Calculated properties

## Mo2Se3Te (P3m1), (0001)-plane biaxial strain: -2%
PBE0 results
theoretical band gap: 1.81 eV
measured: Mo2Se3Te (alloy, P63/mmc): optical gap 1.42 eV (1 layer, photoluminescence peak)

## TiTaNb5N7 (I4mm), at 4 gigapascals
DFT (PBEsol) results
density of states within about 0.4 eV of the Fermi level: 0.440 states/eV per atom

## Ba3SrO2I4 (Cm), -1.2% axial strain in the [010] direction
DFT (PBE) results
theoretical band gap: 3.20 eV

## GaAlPSb (P3m1)
rSCAN results
theoretical band gap: 0.00 eV

## L12 ScIr3
r2SCAN meta-GGA results
density of states within about 0.2 eV of the Fermi level: 0.980 states/eV per atom
mean Fermi velocity: 4.218 10⁵ m/s

## B19′ NiTi, (010)-plane biaxial strain: -1.5%
PET-MAD-S 1.6 (machine-learned potential) results
lowest optical phonon at the zone centre (negative if imaginary): 149.7 cm⁻¹

## AlB3N3P (Pmm2)
DFT-LDA results
remark: doubtful: it includes the strain energy of another functional's geometry
formation energy: -0.72 eV per atom

## Zn2AsBr (R3m)
r²SCAN+D3(BJ) results
remark: doubtful: it includes the strain energy of another functional's geometry
formation energy: -0.49 eV per atom